Mn₂Sb (space group P4/nmm) by DFT (r2SCAN) (remark: not the ground state) → magnetization M 2.2 μB per atom [experiment: saturation moment per atom 0.624 μB (Cu2Sb (C38) type, extrapolated to 0 K, magnetization)]
Al₅NP₄(100) surface (space group Imm2), slab thickness = 7.5 Å by DFT (LDA) → E_vac − E_VBM 5.8 eV
2H-GaS, ε_biaxial = +1%, strain plane (0001) by PBE+D3(BJ) → unit cell dimension a 3.642 angstrom, cell parameter along the c axis 15.37 angstrom [experiment: unstrained GaS (P63/mmc): a = 3.585, c = 15.5 Å (diffraction)]
NbTaCN (space group Pmm2) by DFT (r2SCAN) → density of states N(E) averaged over approximately EF ± 0.4 eV 0.506 states/eV per atom
NiPtFe₂ (space group Cmmm), neutral point defect v_{Fe}, 32 atoms per supercell, pure elements as reference by MACE-MPA-0 (machine-learned potential) → formation energy E_f 1.4 eV
ordered Ga₀.₂Al₀.₈P₀.₈As₀.₂(010) surface (space group Cm), slab thickness = 3.9 Å by DFT-PBE → mean nearest-neighbor separation 2.317 angstrom, slab thickness between the outermost nuclei 2.703 angstrom, shortest interatomic contact 2.297 angstrom
Ti₃NbO₈ (space group Cmmm), neutral point defect v_{O} (site 2 of 3), 24 atoms per supercell, pure elements as reference by r2SCAN+rVV10 (remark: doubtful: it includes the strain energy of another functional's geometry) → formation energy E_f 6.3 eV
ordered Ge₁.₅Si₁.₅N₄ (space group Pm), neutral point defect v_{N} (site 4 of 8), 28 atoms per supercell, pure elements as reference by DFT-PBE → formation energy E_f 2.3 eV